Compound; Space group; Case; experiment; Method; Remark; Result
VSi2; No. 225; -; -; RPA@r2SCAN; -; ΔE relative to P6422 746.8 meV/atom
Hf2ZrAlC4; No. 47; -; -; DFT-LDA; -; volume 11.6 Å³/atom
LaCu2Pt3; No. 65; -; -; DFT (PBEsol); -; "electronic DOS in a window of about ±0.2 eV centered on the Fermi energy 0.463 states/eV per atom; G_VRH 61.33 GPa; Young's modulus E in the Hill approximation 163.8 GPa; orientationally averaged unscreened plasma frequency 4.587 eV; directionally averaged resistivity–mean free path product 13.78 10⁻¹⁶ Ω m²; Poisson's ratio (Hill) 0.336"
alpha-TeO2; P41212; -; highest zone-centre phonon 784 cm⁻¹ (alpha-TeO2 tetragonal, single crystal, polarized Raman); DFT (PBEsol); without LO-TO splitting; highest optical phonon frequency at Γ 723 cm^-1
Na2LiInCl6; R3; -; -; r2SCAN meta-GGA; -; highest Γ-point phonon frequency of the simulation cell 283.4 cm^-1
MgPbSn2Te4; No. 10; biaxial ε_∥ = +3%, (001) plane; -; AK13; -; computed lowest direct band-gap energy E_dir 0.909 eV
Mg3Pd4In2; P-3m1; on the lattice of Mg3Pd4Al2; -; HSE06 hybrid DFT; -; computed bandgap energy 0.00 eV
In3Al2AsN2P2; Cm; -; -; vdW-DF-cx; -; volume 19.6 Å³/atom
SiSn; No. 187; -; -; DFT (PBEsol); -; volume 26.9 Å³/atom
Ba2SrCdS4; No. 10; -; -; r2SCAN+SOC; -; electron effective mass m* 0.27 m_e
Zn2SO; Pm; -; ZnO0.5S0.5 (alloy): band gap 2.6 eV (film); DSH; -; computed bandgap energy 2.80 eV
Ta2NbIr; No. 131; -; -; optB88-vdW; -; electronic DOS in a window of about ±0.2 eV centered on the Fermi energy 0.532 states/eV per atom
Mg2SiGeP4; I-4; -; -; AM05; -; formation energy -0.32 eV per atom
MgHgS2; C2/m; -; -; DFT (PBEsol); -; "lowest Γ-point phonon frequency excluding acoustic modes (imaginary reported as negative) 26.53 cm^-1; ε_∞ (isotropic average) 6.768; polarization-averaged long-wavelength refractive index 2.602"
In3GaP3Sb; No. 160; -3% [1-100] uniaxial strain; -; PBE0; -; "computed lowest direct band-gap energy E_dir 1.221 eV; E_strain 7.303 meV/atom; uniaxial tensile stress (negative in compression) -2.911 GPa"
WZrS2Se2; No. 156; +1.6% biaxial strain parallel to (0001), zero out-of-plane strain; -; r2SCAN+rVV10; without LO-TO splitting; highest optical phonon frequency at Γ 381 cm^-1